Calculated properties

r²SCAN+rVV10 predicts that double perovskite Sr2CdWO6 (P21/c, No. 14) has an atomic volume of 13.5 Å3/atom.
r²SCAN gives Fe2Mo3O12 (Pbcn) an atomic volume of 16.5 Å3/atom.
r²SCAN predicts that LuCuZnSe3 (R3m, No. 160) has an atomic volume of 22.5 Å3/atom.
HSE06+D3 gives In2SiTe (I-42d) an atomic volume of 30.5 Å3/atom.
r²SCAN gives Ni3In2Sb (P-3m1, No. 164) an atomic volume of 17.1 Å3/atom.
As measured, Ca3SnO (Pm-3m) has a volume of 22.59 Å³/atom (diffraction). HSE predicts that Ca3SnO (P63/mmc) has an atomic volume of 22.9 Å3/atom.
r²SCAN predicts that C15 HoAl2 has an atomic volume of 19.8 Å3/atom.
r²SCAN+D4 gives BiSbO2S (Pnma, No. 62) an atomic volume of 20.1 Å3/atom.
r²SCAN gives Mo3As (P4/nmm, No. 129) an atomic volume of 15.8 Å3/atom.
r²SCAN+rVV10 predicts that Ge4Te3Se4 (P-1, No. 2) (spin polarisation off) has an atomic volume of 28.9 Å3/atom.
r²SCAN predicts that Zn2Ga2S5 (P1, No. 1) has an atomic volume of 20.7 Å3/atom.
r²SCAN+U predicts that CsNaMnAs2O6 (Pc) has an atomic volume of 20.1 Å3/atom.
r²SCAN predicts that Si9O17 (Immm, No. 71) has an atomic volume of 17.9 Å3/atom.
r²SCAN gives MgRhIr2O8 (Immm, No. 71) an atomic volume of 10.6 Å3/atom.
r²SCAN gives ThHf24Si7O64 (P-42m, No. 111) an atomic volume of 10.7 Å3/atom.
r²SCAN gives ScNiAs (P63/mmc, No. 194) an atomic volume of 15.8 Å3/atom.
r²SCAN+rVV10 gives Li8PbHg4Sn3Te16 (P-4m2, No. 115) (spin polarisation off) an atomic volume of 32.4 Å3/atom.
When TiO2 (P42/mnm) is measured, the volume is 10.39 Å³/atom (300 K, diffraction). r²SCAN+U gives TiO2 (C2/m) an atomic volume of 11.8 Å3/atom.
HSE predicts that Sc3GaO6 (R-3, No. 148) has an atomic volume of 11.3 Å3/atom.
As measured, MoNiP (P-62m) has a volume of 12.24 Å³/atom (diffraction). r²SCAN gives MoNiP (P-62m) an atomic volume of 12.1 Å3/atom.
Experimentally, OsO2 (P42/mnm) has a volume of 10.75 Å³/atom (diffraction). r²SCAN predicts that rutile osmium dioxide (spin polarisation off) has an atomic volume of 10.6 Å3/atom.
r²SCAN+rVV10 gives Na3GeTeSe2 (P21/c, No. 14) an atomic volume of 26.6 Å3/atom.
r²SCAN predicts that Ni3Zn2Ge4 (P-3m1, No. 164) has an atomic volume of 14.8 Å3/atom.
r²SCAN gives Na2YRu4P4 (I4/mmm, No. 139) an atomic volume of 16.8 Å3/atom.
Experiment gives WIr3 (P63/mmc) a volume of 14.35 Å³/atom (diffraction). r²SCAN gives WIr3 (Pmmn, No. 59) an atomic volume of 14.5 Å3/atom.
r²SCAN predicts that CoNiSn3 (P-3m1, No. 164) has an atomic volume of 18.5 Å3/atom.
r²SCAN gives inverse perovskite Ba3SiO an atomic volume of 30.9 Å3/atom.
r²SCAN predicts that MgHf4Nb6Pb4C8 (P2/m) has an atomic volume of 15.8 Å3/atom.
r²SCAN predicts that CuAg5 (P-62m, No. 189) has an atomic volume of 16.4 Å3/atom.
GGA-PBEsol predicts that TiVInC (P63mc, No. 186) has an atomic volume of 13.8 Å3/atom.
r²SCAN gives SmCo2B2 (I4/mmm, No. 139) an atomic volume of 12.3 Å3/atom.
r²SCAN predicts that Ti2TaZnC2 (P63/mmc, No. 194) has an atomic volume of 12.8 Å3/atom.